β-Y2Si2O7 (C2/m) by PBE0@PBE => computed maximum gap around the Fermi energy 7.482 eV, computed electronic gap between occupied and empty levels 7.482 eV
rock-salt SrTe (Fm-3m), I substituting for Te, 1 in 16 by PBEsol (remark: doubtful) => net spin magnetization integrated over the cell 0.006 μ_B, highest spin magnetic moment among all atomic sites 0.000 μ_B
vanadium platinum silicide VPtSi (F-43m), (110) face, film thickness 4.1 Å by SevenNet-l3i5 (machine-learned potential) => specific surface energy 1.52 J m⁻²
lanthanum iron germanide LaFe2Ge2 (I4/mmm), (100) face, film thickness 10.2 Å by PBEsol (remark: doubtful) => vacuum work function 4.07 eV
Ru (Fm-3m), (001) face, film thickness 15.2 Å by PBE => mean distance to the closest neighbouring atom 2.621 angstrom, slab thickness between the outermost nuclei 13.16 angstrom, shortest interatomic contact 2.599 angstrom
SnPS3 (R-3) by SCAN (remark: doubtful: it includes the strain energy of another functional's geometry) => enthalpy of formation -0.37 eV/atom
TaTiS2Se2 (C2/m) by PBE+D3(BJ) => density of states N(E) averaged over approximately EF ± 0.2 eV 0.417 states/eV per atom
hafnium silicide Hf3Si2 (P4/mbm), (100) face, film thickness 14.0 Å by LDA => vacuum work function 4.08 eV
Sn2SSe (Pmc21), sheet, 3 layers by rev-vdW-DF2 (remark: doubtful) => CBM depth below vacuum 3.87 eV
CdGeI4 (Pm), two-dimensional crystal, 1-layer by PBE+D3(BJ) => computed electronic band gap 1.99 eV
Pt-Cu-Al compound PtCuAl2 (P4mm), Pt-site Ni (NiPt), substituted fraction x = 1/8 by PBEsol => density of states N(E) averaged over approximately EF ± 0.4 eV 0.334 states/eV per atom
Pb (Fm-3m) by PBEsol (remark: doubtful) => density of states N(E) averaged over approximately EF ± 0.4 eV 0.566 states/eV per atom
BaGe (Cmcm), Ca substituting for Ba, 1 in 16 by LDA => unit-cell edge length a 4.897 angstrom, b-axis length 11.79 angstrom, length of lattice vector c 4.156 angstrom, mean dopant-site bond length (CN = 15) 3.719 angstrom, relative change in mean atomic volume -1.322 %
stannite Cu2CdGeSe4 (I-42m), As substituting for Se, 25% As by PBE+D3 (remark: doubtful) => computed maximum gap around the Fermi energy 0.249 eV; vs lab value: undoped Cu2CdGeSe4 (tetragonal stannite, I-42m): band gap = 1.2 eV (single crystal, 300 K, optical absorption)
gallium aluminum antimonide Ga2AlSb3 (P3m1), (11-20) face, film thickness 8.8 Å by SCAN => CBM depth below vacuum 4.00 eV
TiCrTa2O8 (Imm2) by PBEsol => density of states N(E) averaged over approximately EF ± 0.4 eV 0.384 states/eV per atom, spin polarisation near the Fermi level -0.85 %, highest spin magnetic moment among all atomic sites 2.369 μ_B, alloy formation enthalpy from the I41md parent compounds CrTaO4 and TiTaO4 -7.475 meV/atom
InGaSe2 (P63mc), Br substituting for Se (next to 3 Ga), under -1.5% of biaxial strain in the (0001) plane, 6.25% Br by PBE+D3(BJ) (remark: doubtful) => net spin magnetization integrated over the cell 0.118 μ_B, highest spin magnetic moment among all atomic sites 0.009 μ_B
Ru-Ni-Al compound RuNiAl3 (I4mm), (100) face, film thickness 7.6 Å by r²SCAN => density of states N(E) averaged over approximately EF ± 0.2 eV 0.438 states/eV per atom
pyrite-type ZnSe2, (110) face, film thickness 6.7 Å by PBE => specific surface energy 0.35 J m⁻²
calcium magnesium tungsten oxide Ca2MgWO6 (P21/c) by r²SCAN => alloy formation enthalpy from the P21/c parent compounds Ca3WO6 and Mg3WO6 -68.42 meV/atom
CuAl2SiN4 (P-6m2) by RPBE => density of states N(E) averaged over approximately EF ± 0.4 eV 0.173 states/eV per atom
lautite (CuAsS) (Pnma), (010) face, film thickness 3.8 Å by LDA => density of states N(E) averaged over approximately EF ± 0.2 eV 0.176 states/eV per atom
B2CSe (R3m), two-dimensional crystal, 3-layer slab by LAK (remark: doubtful) => ionization energy 4.00 eV
ordered Si1.5Ge0.5C (P21) by LDA => density of states N(E) averaged over approximately EF ± 0.4 eV 0.126 states/eV per atom
Sn2GeSeTe2 (P21/m), (010) face, film thickness 6.5 Å by PBE => specific surface energy 0.27 J m⁻²
ZrMoN2 (P-6m2) by PBE => density of states N(E) averaged over approximately EF ± 0.2 eV 0.506 states/eV per atom, average electron speed at the Fermi level 2.570 10⁵ m/s, arithmetic mean of the Voigt and Reuss shear moduli 129.0 GPa, polycrystalline Young's modulus (Hill) 335.4 GPa, C11 460.9 GPa, C12 176.6 GPa
graphite (C) (P63/mmc), two-dimensional crystal, 1-layer by optB88-vdW => vacuum work function 4.45 eV; vs lab value: C (graphene, P63/mmc): work function = 4.6 eV (monolayer)
cadmium chloride CdCl2 (R-3m), two-dimensional crystal, 3-layer slab by PBE+D3(BJ) => mean distance to the closest neighbouring atom 2.657 angstrom, geometric thickness (center to center of the outermost atoms) 14.67 angstrom, average layer spacing d_avg 5.882 angstrom
TaSnS2Se2 (Pm), P substituting for S (next to 2 Sn and 1 Ta), 1 in 8 by PBE+D3(BJ) => substitutional energy 1.57 eV
titanium palladium silicide TiPdSi2 (Pmn21), (100) face, film thickness 7.8 Å by rSCAN => vacuum work function 4.70 eV
Ti-Mo compound TiMo2 (Fmmm) by EAM (force field) => volume 16.2 Å³ per atom
yttrium scandium indium nitride YSc4InN6 (C2), N-site C (CN) (site 2 of 3), substituted fraction x = 1/18 by PBE => unit-cell edge length a 5.671 angstrom, b-axis length 9.798 angstrom, length of lattice vector c 5.676 angstrom, mean dopant-site bond length (CN = 6) 2.328 angstrom, relative change in mean atomic volume 0.657 %